Simulation summary

Pd2BaP2 in P4/mmm
functional: rev-vdW-DF2
remark: without LO-TO splitting
top optical phonon: 297 cm-1

Zn3CdO4 in C2/m, in the unit cell of MgZn3O4
functional: SevenNet-l3i5 (machine-learned potential)
remark: without LO-TO splitting
top optical phonon: 534 cm-1

Zn2NBr, two-dimensional (2D) nanosheet, biaxial in-plane strain ε = +1%
functional: DFT (LDA)
remark: without LO-TO splitting
top optical phonon: 644 cm-1

La2GeSiO7 in Cm
functional: DFT (r2SCAN)
remark: without LO-TO splitting
top optical phonon: 969 cm-1

Na2TaNbO6 in Fm-3m
functional: DFT-PBEsol
remark: without LO-TO splitting
top optical phonon: 954 cm-1

wurtzite BP
functional: PET-MAD-S 1.6 (machine-learned potential)
remark: without LO-TO splitting
top optical phonon: 808 cm-1
experiment: BP (zinc blende, F-43m): highest zone-centre phonon 794 cm⁻¹ (300 K, Raman scattering)

CoO in P4_2/mmc
functional: DFT-PBEsol
remark: without LO-TO splitting
top optical phonon: 624 cm-1
experiment: CoO (distorted rocksalt, antiferromagnetic, Fm-3m): highest zone-centre phonon 363.1 cm⁻¹ (single crystal, 8 K, infrared reflectivity)

PtRh in R-3m
functional: DFT-PBEsol
remark: without LO-TO splitting
top optical phonon: 232 cm-1

Co2WTi in P4/mmm
functional: PET-OMat-S (machine-learned potential)
remark: without LO-TO splitting
top optical phonon: 243 cm-1

Cu6AsPO8 in P23
functional: SevenNet-l3i5 (machine-learned potential)
remark: without LO-TO splitting
top optical phonon: 904 cm-1

1T-TaS2 in P-3m1
functional: DFT (LDA)
remark: without LO-TO splitting
top optical phonon: 382 cm-1
experiment: TaS2 (2H, P63/mmc): highest zone-centre phonon 400 cm⁻¹ (Raman spectroscopy)

pyrite-type PtP2 in Pa-3
functional: DFT-PBEsol
remark: without LO-TO splitting
top optical phonon: 496 cm-1

CuCo3WTa in R3m
functional: EAM (force field)
remark: without LO-TO splitting
top optical phonon: 420 cm-1

K3SI in R3
functional: PBE+D3(BJ)
remark: without LO-TO splitting
top optical phonon: 238 cm-1

SnSiGe2 in P-4m2, -1% uniaxial strain along [100]
functional: DFT (LDA)
remark: without LO-TO splitting
top optical phonon: 372 cm-1

SiGe in I-4m2, biaxially strained by -0.8% in the (001) plane
functional: Tersoff (force field)
remark: without LO-TO splitting
top optical phonon: 514 cm-1
experiment: Si0.5Ge0.5 (diamond-type random alloy, Fd-3m): highest zone-centre phonon 490 cm⁻¹ (film, 300 K, Raman scattering)

KNa2AgO2 in I4mm
functional: DFT-PBEsol
remark: without LO-TO splitting
top optical phonon: 535 cm-1

ZrS3 in P2_1/m, biaxially strained by +1% in the (001) plane
functional: rVV10
remark: without LO-TO splitting
top optical phonon: 500 cm-1
experiment: unstrained ZrS3 (P21/m): highest zone-centre phonon 527 cm⁻¹ (298 K, Ag mode, Raman)

HgCdSSe in P3m1
functional: DFT-PBE
remark: without LO-TO splitting
top optical phonon: 232 cm-1

CuInTe2 in R-3m
functional: DFT-PBE
remark: without LO-TO splitting
top optical phonon: 131 cm-1

BiSbSe4 in Cmmm
functional: MACE-MPA-0 (machine-learned potential)
remark: without LO-TO splitting
top optical phonon: 165 cm-1

Al3Cu in C2/m, +1.2% uniaxial deformation along [100]
functional: EAM (force field)
remark: without LO-TO splitting
top optical phonon: 441 cm-1

GaSe, two-dimensional (2D) nanosheet, uniaxial strain of +1.5% parallel to the shortest primitive vector, no Poisson relaxation
functional: PET-OMAD-S (machine-learned potential)
remark: without LO-TO splitting
top optical phonon: 295 cm-1

HgPbSe2, two-dimensional (2D) nanosheet, biaxial in-plane strain ε = +1.5%
functional: PBEsol+D3
remark: without LO-TO splitting
top optical phonon: 182 cm-1

AlInP2 in P-4m2, -1% uniaxial deformation along [110]
functional: DFT-PBE
remark: without LO-TO splitting
top optical phonon: 403 cm-1

TaMoS4 in P-6m2
functional: optB88-vdW
remark: without LO-TO splitting
top optical phonon: 434 cm-1

Sc3BSn in Pm-3m, +1% uniaxial deformation along [111]
functional: PET-OMat-S (machine-learned potential)
remark: without LO-TO splitting
top optical phonon: 492 cm-1

Zr2SrBaO6 in Fm-3m
functional: rigid-ion Morse (force field)
remark: without LO-TO splitting
top optical phonon: 954 cm-1

Zn3Hg3S5Te in P3m1
functional: PET-OMAD-S (machine-learned potential)
remark: without LO-TO splitting
top optical phonon: 327 cm-1

WNbS3Se in P3m1
functional: GFN1-xTB (tight binding)
remark: without LO-TO splitting
top optical phonon: 407 cm-1

HgZnTe2 in P3m1, on the lattice of CdZnTe2
functional: SevenNet-l3i5 (machine-learned potential)
remark: without LO-TO splitting
top optical phonon: 150 cm-1

Mg2Bi in P-6m2
functional: SevenNet-l3i5 (machine-learned potential)
remark: doubtful: it relaxed to a cell whose proportions differ from the given one's by over 8%; without LO-TO splitting
top optical phonon: 165 cm-1